Calculated properties

Compound & Method & Mean atomic volume [A^3/atom] & experiment \\
\hline
cubic palladium diselenide & PET-OMat-S (machine-learned potential) & 20.6 & PdSe2 (Pbca): volume = 21.20 Å³/atom (diffraction) \\